| crystal | space group | case | functional | remark | result | experiment |
|---|---|---|---|---|---|---|
| TiNb3Ru6Al2 | P-3m1 | (10-10) surface, 11.3 Å film | PBEsol | - | specific surface energy 2.94 J/m² | - |
| BiSbS3 | Cm | sheet, 2 layers | HSE06@PBE | doubtful | EA 5.11 eV | - |
| monoclinic HfMoS$_4$ | Pm, No. 6 | free-standing 2D crystal, 2 layers | PBE+D3(BJ) | - | WF 6.15 eV | - |
| BC8 Si (110) surface | - | 4.7 Å film, hydrogen-capped | r²SCAN | - | ionisation energy 5.23 eV | - |
| rhombohedral YAgF$_4$ | R$\bar{3}$m, No. 166 | - | LDA | - | effective mass of electrons 0.59 m_0 | - |
| h-TiAl$_2$ (100) surface | - | 3.9 Å film | r²SCAN | - | WF 4.23 eV | - |
| rhombohedral SrHfSb$_2$ | R$\bar{3}$m, No. 166 | neutral V$_{Sb}$, 28-atom cell, from the pure elements | r2SCAN+rVV10 | doubtful: it includes the strain energy of another functional's geometry | ΔE$_f$ 3.38 eV | - |
| trigonal MgCd$_2$Zn$_3$O$_6$ | P3m1, No. 156 | In$_{Cd}$ (site 2 of 2), 1 in 6 | PET-OMat-S (machine-learned potential) | - | substitution energy E$_{sub}$ -0.64 eV | - |
| hexagonal CaGa$_2$P$_2$ | P6$_3$/mmc, No. 194 | neutral H$_{i}$, 30-atom cell | PBE | - | maximum host-atom displacement 0.255 Å | - |
| GaAl | R-3m | (10-10) surface, 5.0 Å film | PBE | - | theoretical E$_{gap}$ 0.00 eV | - |
| CaF2 | Fm-3m | neutral F vacancy, 24-atom cell, F-rich | SevenNet-0 (machine-learned potential) | - | ΔE$_f$ 6.87 eV | - |
| α-GeSe | Pnma | sheet, 4 layers | rev-vdW-DF2 | - | EA 3.92 eV | GeSe (Pnma): electron affinity 4.27 eV (ionisation energy less the band gap) |
| orthorhombic MgGaAlO$_4$ | Imma, No. 74 | Bi$_{Mg}$, 1 in 4 | HSE06 | - | theoretical largest energy gap near the Fermi level 2.392 eV; theoretical energy separation between the highest filled and lowest empty states 0.170 eV; net spin magnetic moment per cell 0.999 μB; largest atomic spin magnetic moment 0.344 μB | - |
| monoclinic Ba$_2$LaNbO$_6$ (010) surface | C2/m, No. 12 | 9.1 Å film | PBEsol | - | theoretical E$_{gap}$ 2.14 eV | - |
| monoclinic SnGeSiN$_4$ | Cm, No. 8 | neutral Ge$_{Sn}$, 28-atom cell, from the pure elements | TPSS | doubtful: it includes the strain energy of another functional's geometry | ΔE$_f$ -0.87 eV | - |
| orthorhombic AlGa$_3$Sb$_2$As$_2$ | Fmm2, No. 42 | - | PBE | doubtful | isotropic shear modulus μ (Hill approximation) 26.35 GPa; E$_{VRH}$ 67.15 GPa; ν$_H$ 0.274; H$_V$ (empirical estimate) 3.979 GPa; longitudinal wave speed c$_L$ in a polycrystal 4.171 km/s; S-wave velocity of the polycrystalline material 2.326 km/s | - |
| monoclinic W$_3$MoSe$_4$TeS$_3$ | Pm, No. 6 | - | PBEsol | doubtful | effective mass of electrons 0.62 m_0 | - |
| orthorhombic HfSnO$_4$ (010) surface | Cmmm, No. 65 | 10.2 Å film | PET-OMat-S (machine-learned potential) | - | specific surface energy 1.24 J/m² | - |
| tetragonal BaCuCoAs$_2$ (100) surface | I$\bar{4}$m2, No. 119 | 4.1 Å film | PBE | - | average nearest-neighbour interatomic distance 2.476 Å; film thickness measured between the outermost atomic centers 4.094 Å; shortest interatomic distance 2.267 Å | - |
| BaCa2PbO | P4/mmm | - | SevenNet-l3i5 (machine-learned potential) | - | ΔH$_f$ -1.41 eV per atom | - |
| PdSeS | P21/c | neutral Pd vacancy (site 1 of 2), 24-atom cell, from the pure elements | PW91 | doubtful: it includes the strain energy of another functional's geometry | ΔE$_f$ 1.23 eV | - |
| monoclinic BiSb$_3$Se$_3$Te$_3$ | Cm, No. 8 | free-standing 2D crystal, 2 layers | PBE+D3(BJ) | - | theoretical E$_{gap}$ 0.33 eV | - |
| cubic PdSe$_2$ (111) surface | Pa$\bar{3}$, No. 205 | 3.7 Å film | PBE | - | electronic density of states near the Fermi level (within about 0.2 eV) 0.565 states/eV per atom | - |
| ε-TaN (10$\bar{1}$0) surface | P$\bar{6}$2m, No. 189 | 10.6 Å film | PBE | - | electronic density of states near the Fermi level (within about 0.2 eV) 0.444 states/eV per atom | - |